Calculated properties

polar orthorhombic (Pca21) HfO2 with Ti on 3.12% of the cation sites, unstressed, disorder represented by a single Hf31TiO64 quasirandom cell / HSE06 hybrid DFT (remark: not checked against measurements) / a: 5.245 Å / unit-cell edge b: 5.024 Å / unit-cell parameter c: 5.055 Å
Ba-doped polar orthorhombic ZrO2 (Pca2₁) with Ba on 3.12% of cation sites and charge-compensating vacancies on 1.56% of O sites, (001) film, -3% biaxial strain, one Zr31BaO63 SQS / DFT-LDA (remark: not checked against measurements) / a: 5.075 Å / unit-cell edge b: 4.867 Å / unit-cell parameter c: 5.169 Å
MoSi2-type Zr2Pd (I4/mmm) / GGA-PBEsol / lattice constant a: 3.308 Å / c-axis length: 10.644 Å; vs experimental value: a = 3.313, c = 10.916 Å (C11b)
wz-AlN with a cation-site Gd concentration of 8.33%, (0001) film, -3% biaxial strain, one Al44Gd4N48 SQS / DFT-LDA (remark: not checked against measurements) / a: 3.057 Å / unit-cell parameter c: 5.106 Å
rutile-structured TiO2 with 2 strontium substituted for titanium and 2 missing oxygen atoms per 8 formula units, most stable ordering identified (P1), optimized at zero stress, undistorted rutile axes labeled so that a ≤ b / GGA-PBEsol (remark: not checked against measurements; the rutile cell is probably only metastable; the rutile cell is partly reconstructed; functionals give different forms of the rutile cell) / lattice constant a: 4.738 Å / cell parameter along the b axis: 4.822 Å / c-axis length: 3.261 Å / formula unit volume V_fu: 36.28 Å^3 / largest absolute difference between a cell angle and 90°: 9.6 deg
In,Nb-codoped polar orthorhombic ZrO2 (Pca2₁) with 3.12% In and 3.12% Nb on the cation sites, unstressed, disorder represented by a single Zr30InNbO64 quasirandom cell / GGA-PBEsol (remark: not checked against measurements) / a: 5.258 Å / unit-cell edge b: 5.048 Å / unit-cell parameter c: 5.071 Å
L12 TaIr3 / r2SCAN meta-GGA / lattice constant a: 3.899 Å; vs experimental value: a = 3.889 Å (diffraction)
perovskite SrTiO3, (111) film at -3% biaxial strain, space group C2/m, pseudocubic axes a ≤ b ≤ c / GGA-PBEsol (remark: not checked against measurements) / lattice constant a: 3.830 Å / cell parameter along the b axis: 3.848 Å / c-axis length: 3.848 Å / formula unit volume V_fu: 56.60 Å^3 / average bond angle at the anions bridging octahedra: 168.7 deg / largest absolute difference between a cell angle and 90°: 2.1 deg
layered hexagonal GaN alloyed with Ca and Zr (4.17% and 4.17% of the cation sublattice, respectively), flat layers imposed, unstressed, disorder represented by a single Ga44Ca2Zr2N48 quasirandom cell / r2SCAN meta-GGA (remark: not checked against measurements) / a: 3.352 Å / unit-cell parameter c: 4.732 Å
Au1 In1 Li2 (F-43m) / GGA-PBEsol / lattice constant a: 6.436 Å; vs experimental value: a = 6.466 Å (diffraction)
polar orthorhombic ZrO2 doped with 6.25% Y (cation-site basis) with both compensating (1.56%) and uncompensated (3.12%) vacancies on the O sites, unstressed, disorder represented by a single Zr30Y2O61 quasirandom cell / r2SCAN+rVV10 (remark: not checked against measurements) / a: 5.268 Å / unit-cell edge b: 5.071 Å / unit-cell parameter c: 5.100 Å
planar-constrained hexagonal h-GaN with 8.33% of the cations replaced by Lu, in-plane lattice fixed to that of wurtzite (0001) at -1% biaxial strain, one Ga44Lu4N48 special quasirandom structure / r2SCAN+rVV10 (remark: not checked against measurements) / a: 3.189 Å / unit-cell parameter c: 5.217 Å
180° wall between polar domains on the (11-20) plane of wurtzite Al0.958Sc0.042N, armchair 180° wall, one random site decoration, 240 sites / r2SCAN+rVV10 / a-axis lattice constant of the single-domain state: 3.122 Å / unit-cell edge c of a single domain: 4.984 Å
Li+Ga co-substituted rocksalt ZnO (cation-site fractions: 4.17% Li, 4.17% Ga), unstressed, disorder represented by a single Zn44Li2Ga2O48 quasirandom cell / r2SCAN+rVV10 (remark: not checked against measurements) / a: 4.246 Å
zinc-blende CdTe (F-43m) / r2SCAN meta-GGA / lattice constant a: 6.561 Å; vs experimental value: a = 6.46 Å (diamond-like)
Tm-doped polar orthorhombic ZrO2 (Pca2₁) with Tm on 18.8% of cation sites and charge-compensating vacancies on 4.69% of O sites, unstressed, disorder represented by a single Zr26Tm6O61 quasirandom cell / HSE06 hybrid DFT (remark: not checked against measurements; the polar phase is strongly distorted) / a: 5.239 Å / unit-cell edge b: 5.125 Å / unit-cell parameter c: 5.145 Å
wz-ZnO with a cation-site Be concentration of 8.33%, (0001) film, -1% biaxial strain, one Zn44Be4O48 SQS / r2SCAN+rVV10 (remark: not checked against measurements) / a: 3.146 Å / unit-cell parameter c: 5.174 Å
CuAu-type LiBi / RPBE / lattice constant a: 3.3991 Å / c-axis length: 4.2962 Å; vs experimental value: a = 3.368, c = 4.256 Å (CuAu (L1_0) type, room-temperature modification, 2-atom tetragonal cell)
layered hexagonal (held flat) AlN with Mg on 12.5% of the cation sites and Hf on 12.5% of the cation sites, stress-free, one quasi-random Al36Mg6Hf6N48 cell / GGA-PBEsol (remark: not checked against measurements) / a: 3.390 Å / unit-cell parameter c: 4.251 Å
Li/P co-substituted wurtzite AlN with cation-site fractions of 16.7% Li and 16.7% P, unstressed, disorder represented by a single Al32Li8P8N48 quasirandom cell / DFT-LDA (remark: not checked against measurements) / a: 3.074 Å / unit-cell parameter c: 4.879 Å
planar-constrained hexagonal h-Al0.83Sc0.17N with 4.17% of the cations replaced by La, unstressed, disorder represented by a single Al38Sc8La2N48 quasirandom cell / DFT-LDA (remark: not checked against measurements) / a: 3.393 Å / unit-cell parameter c: 4.235 Å
Zn+Nb co-substituted rocksalt GaN (cation-site fractions: 16.7% Zn, 8.33% Nb), unstressed, disorder represented by a single Ga36Zn8Nb4N48 quasirandom cell / GGA-PBEsol (remark: not checked against measurements) / a: 4.268 Å
Zn/Sn co-substituted wurtzite GaN with cation-site fractions of 12.5% Zn and 12.5% Sn, unstressed, disorder represented by a single Ga36Zn6Sn6N48 quasirandom cell / HSE06 hybrid DFT (remark: not checked against measurements) / a: 3.236 Å / unit-cell parameter c: 5.247 Å
wz-ZnO with a cation-site Mg concentration of 50%, (0001) film, +1% biaxial strain, one Zn24Mg24O48 SQS / GGA-PBEsol (remark: not checked against measurements) / a: 3.287 Å / unit-cell parameter c: 5.093 Å